Computed values

Task: estimate the SCAN result for tetragonal CsCuBr₃ (space group #139).
Answer: theoretical band gap 0.20 eV
As measured, CsCuBr3 (orthorhombic, face-sharing octahedral dimers, C2221) has a band gap of 1.8 eV (powder, 300 K, diffuse reflectance UV-Vis).

Task: estimate the PBEsol result for Hg4Se3Te (space group R3m) (-1% biaxial strain in the (0001) plane).
Answer: theoretical band gap 0.00 eV

Task: estimate the HSE06 result for orthorhombic BaCu₂O₃ (space group #65) (+1% biaxial strain in the (001) plane).
Answer: theoretical band gap 0.00 eV

Task: estimate the HSE06 result for orthorhombic Ba₂In₂O₅ (+0.5% biaxial strain in the (001) plane).
Answer: theoretical band gap 2.16 eV
Experimentally, Ba2In2O5 (Ima2) has an optical gap of 2.94 eV (at an unstated temperature, by diffuse reflectance spectroscopy, on a polycrystal).

Q: What does HSE06+D3(BJ) give for Nb2MoWS6Se2 (space group P1) (-2% biaxial strain in the (001) plane) (remark: doubtful)?
A: The theoretical band gap is 0.23 eV.

Task: estimate the PBE0 result for rhombohedral La₂NiCdO₆ (space group #146) (R3 order with 43% unlike pairs).
Answer: theoretical band gap 3.34 eV

Q: What does HISS give for tetragonal Y₅NiSe₄ (space group #87)?
A: The theoretical band gap is 0.00 eV.

Q: What does r2SCAN+D3(BJ) give for monoclinic Mo₂Re₂SSe₇ (space group #8) (+0.8% uniaxial strain along [001])?
A: The theoretical band gap is 0.00 eV.

Q: What does HSE06 give for Zn3CdSn2O6 (space group P4mm)?
A: The theoretical band gap is 0.91 eV.

Task: estimate the PBEsol+SOC result for orthorhombic In₃Al₂B₃P₈ (space group #16) (+2% biaxial strain in the (010) plane).
Answer: theoretical band gap 0.56 eV

Task: estimate the HSE06 result for orthorhombic Sc₂TaPO₈ (space group #65) (at 6 GPa).
Answer: theoretical band gap 3.07 eV

Task: estimate the evGW@r2SCAN result for HfO2 (space group Pbcn) (-1.5% uniaxial strain along [001]).
Answer: theoretical band gap 7.35 eV
When unstrained HfO2 (phase not stated) is measured, the band gap is 5.8 eV.

Q: What does r2SCAN+SOC give for hexagonal Hf₄TeS (space group #187) (P-6m2 order with 0% unlike pairs)?
A: The theoretical band gap is 0.00 eV.

Task: estimate the r2SCAN result for monoclinic Mo₄Te₅S₃ (space group #8) (+4.5% shear strain between [001] and [010]).
Answer: theoretical band gap 0.74 eV

Task: estimate the HSE06@PBE result for hexagonal SnSSe (space group #186).
Answer: theoretical band gap 1.38 eV
Experiment gives SnSSe (alloy, P-3m1) a band gap of 1.59 eV (nanostructure, diffuse reflectance).

Task: estimate the B3LYP result for tetragonal Cs₄TaSb₃N₈ (space group #81).
Answer: theoretical band gap 3.05 eV

Q: What does HSE06 give for rhombohedral Pt₂Cu₂Al (space group #166)?
A: The theoretical band gap is 0.00 eV.

Q: What does evGW0@PBEsol give for Bi2Si3O9 (space group P63/m) (at 8 GPa)?
A: The theoretical band gap is 5.55 eV.

Q: What does rVV10 give for CdPb2Br6 (space group R-3m)?
A: The theoretical band gap is 2.06 eV.

Q: What does PBEsol give for tetragonal BaZn₂Bi₂ (space group #139) (+0.5% uniaxial strain along [110])?
A: The theoretical band gap is 0.00 eV.

Task: estimate the HSE06 result for trigonal CdAl₂SnO₆ (space group #164) (+2% biaxial strain in the (0001) plane).
Answer: theoretical band gap 0.33 eV

Q: What does HSE06 give for rhombohedral Nb₂Ru₃Sn₂ (space group #160) (+1.5% shear strain between [1-100] and [11-20])?
A: The theoretical band gap is 0.69 eV.

Task: estimate the HLE16 result for tetragonal Mn₂GeSe₄ (space group #121).
Answer: theoretical band gap 1.57 eV

Q: What does HSE06 give for cubic PbTaO₃ (space group #221)?
A: The theoretical band gap is 0.00 eV.

Task: estimate the SCAN+rVV10 result for Cs4KCuO2Te (space group P4/mmm) (on the lattice of Cs4KCuO2Se).
Answer: theoretical band gap 0.97 eV

Q: What does PBEsol+D3 give for rhombohedral InGa₆As₇ (space group #160) (on the lattice of InGa6P7)?
A: The theoretical band gap is 0.84 eV.

Task: estimate the HSE06+D3(BJ) result for monoclinic C₁₈H₁₀F₂N₂O₄ (space group #14) (at 2 GPa).
Answer: theoretical band gap 0.18 eV

Task: estimate the HSE06 result for orthorhombic TiIrO₄ (space group #47).
Answer: theoretical band gap 0.00 eV

Task: estimate the DD-r2SCANH result for trigonal Mg₂CdZnS₄ (space group #156).
Answer: theoretical band gap 3.69 eV

Task: estimate the HSE06+D3 result for monoclinic C₁₀H₈N₆ (space group #14) (+3.38% shear strain between [100] and [010]).
Answer: theoretical band gap 4.02 eV

Q: What does r2SCAN give for Mn6S4SeTe (space group Cm) (remark: not the ground state)?
A: The theoretical band gap is 0.41 eV.

Task: estimate the B1WC result for hexagonal GaAlSe₂ (space group #187) (on the lattice of GaAlTe2).
Answer: theoretical band gap 0.94 eV